formula	symmetry	system	functional	remark	result	expt.
VFe4Pd	F-43m	-	r2SCAN	doubtful	average DOS within approximately ±0.2 eV of the Fermi level 0.591 states/eV per atom; DOS spin polarization near EF -55.50 %; maximum spin magnetic moment on a single atom 2.757 μ_B	-
AgHg2BSe2S2	Pmn21	-	PBEsol+D3(BJ)	doubtful: it includes the strain energy of another functional's geometry	formation energy -0.21 eV atom⁻¹	-
Nb2W2CN3	P3m1	-	PBEsol	without LO-TO splitting	highest-frequency Γ mode without LO–TO splitting 717 cm^-1	-
RhCu2Mg3	P4/mmm	-	HSE06	-	formation energy -0.30 eV atom⁻¹	-
BaMg2O3	Immm	at 12 GPa	r2SCAN	-	volume per atom 12.1 Å3/atom	-
PbS2	I4/mcm	-	LDA	-	volume per atom 22.6 Å3/atom	-
Ca2Pb3O8	C2/m	-	PBEsol	-	electron effective mass 0.34 m_0	-
Lu2C3N6	R32	-	HSE06	-	calculated lowest direct band-gap energy E_dir 5.028 eV	-
β-BeO	-	+3% biaxial strain in the (110) plane	r²SCAN+D3(BJ)	-	static dielectric constant ε0 7.2	unstrained BeO (P63mc): static permittivity = 6.6
NbRuNiCu	P-1	-	HSE06	-	volume per atom 13.1 Å3/atom	-
Hf2ZrPbSe8	P3m1	-	HSE06+D3(BJ)	-	volume per atom 24.3 Å3/atom	-
cubic BAs	F-43m	-	HSE06	-	calculated band-gap energy 1.92 eV	band gap = 1.82 eV (cubic (zinc blende), single crystal, 300 K, UV-visible absorption)
InGa5Sb6	R3	+2% biaxial strain in the (0001) plane	PBEsol	without LO-TO splitting	highest-frequency Γ mode without LO–TO splitting 206 cm^-1	-
LiInGeF6	P312	-	PBEsol	-	K0 30 GPa	-
LiCu2VSe4	P-42m	-	HSE06	-	mass density 4.207 g cm⁻³; mean distance to the closest neighbouring atom 2.363 Å; lattice constant a 5.627 Å; length of lattice vector c 6.243 Å; mean distance between the lithium site and the 4 closest atoms 2.559 Å	-
V2SSe2Te	P3m1	-	r2SCAN	-	average DOS within approximately ±0.2 eV of the Fermi level 0.545 states/eV per atom; DOS spin polarization near EF 80.44 %; maximum spin magnetic moment on a single atom 1.420 μ_B	-
wurtzite BP	-	-	r2SCAN	-	mean phonon thermal conductivity κph at a temperature of 300 K 402.4 W/(m·K); lattice thermal conductivity perpendicular to the c axis at 300 K 425.5 W/(m·K); c-axis lattice thermal conductivity at 300 K 356.1 W/(m·K); directionally averaged lattice thermal conductivity at 300 K without isotope scattering 436.6 W/(m·K)	BP (F-43m): thermal conductivity = 350 W/(m K) (300 K); BP (cubic, F-43m): thermal conductivity = 500 W/(m K) (298 K)
Sc3AgIn2	P4/mmm	-	PET-OMat-S (machine-learned potential)	-	formation energy -0.40 eV atom⁻¹	-
ZrSn2S3Se3	P3m1	+0.5% biaxial strain in the (0001) plane	r²SCAN+D3(BJ)	-	relative change in the (0001) interplanar spacing -0.323 %	-
YVS4	P-1	at 3 GPa	rVV10	-	lowest ω_opt(Γ) (< 0 if imaginary) 82.84 cm^-1	-
Mg2GeO4	Cmc21	-	r2SCAN	-	average high-frequency dielectric constant 3.391; isotropically averaged refractive index n(λ → ∞) 1.841	Mg2GeO4 (spinel, Fd-3m): refractive index = 1.768 (at 589 nm)
ordered SnS1.5Se0.5	Ima2	-1% biaxial strain in the (001) plane	LDA	-	volume per atom 22.8 Å3/atom	-
GeSi5	P3m1	at 1.5 GPa	PBEsol	-	calculated lowest direct band-gap energy E_dir 1.426 eV	-
full-Heusler MnCo2Sn	-	+1.5% uniaxial strain along [110]	r2SCAN	-	mass density 9.118 g cm⁻³; mean distance to the closest neighbouring atom 2.570 Å; shortest Co nearest-neighbour distance 2.568 Å; maximum distance from Co to its first-shell neighbors 2.599 Å; mean lateral strain ε_lat -0.376 %	-
open-framework Si (Si24)	Cmcm	-	HSE06	-	lattice constant a 3.829 Å; b 10.69 Å; length of lattice vector c 12.69 Å; mass density 2.155 g cm⁻³; mean distance to the closest neighbouring atom 2.340 Å; shortest Si nearest-neighbour distance 2.335 Å	a = 3.815, b = 10.684, c = 12.628 Å (single crystal, 100 K, single-crystal X-ray diffraction, on the paper's own axes), density = 2.163 g/cm³ (Si24)
BaCdOS	P63mc	-	r²SCAN+D3(BJ)-ATM	-	lowest ω_opt(Γ) (< 0 if imaginary) 48.68 cm^-1; average high-frequency dielectric constant 4.579; isotropically averaged refractive index n(λ → ∞) 2.140; birefringence Δn (ne − no) -0.175	-
LiLuOS	P4/nmm	-	HSEsol	-	calculated lowest direct band-gap energy E_dir 3.836 eV	-
Ga2AlNP2	P3m1	+3% biaxial strain in the (0001) plane	PBEsol+D3	-	energy difference ΔE with respect to the unstrained lattice 18.21 meV/atom; average in-plane stress (σxx + σyy)/2 (tensile > 0) 5.433 GPa	-
Mg2CdZn2S5	I-4m2	+3% biaxial strain in the (001) plane	PBEsol	-	static dielectric constant ε0 8.5	-
Cu2GaAlSe4	I-4	-	PBEsol	doubtful	mean phonon thermal conductivity κph at a temperature of 300 K 8.034 W/(m·K); lattice thermal conductivity perpendicular to the c axis at 300 K 7.934 W/(m·K); c-axis lattice thermal conductivity at 300 K 8.236 W/(m·K); directionally averaged lattice thermal conductivity at 300 K without isotope scattering 8.125 W/(m·K)	-
Li2Tl2STe3	C2	+1% biaxial strain in the (001) plane	r2SCAN	-	lowest ω_opt(Γ) (< 0 if imaginary) 39.80 cm^-1	-
AgZr6Sn	P-6m2	-	MS-B86bl	-	formation energy -0.22 eV atom⁻¹	-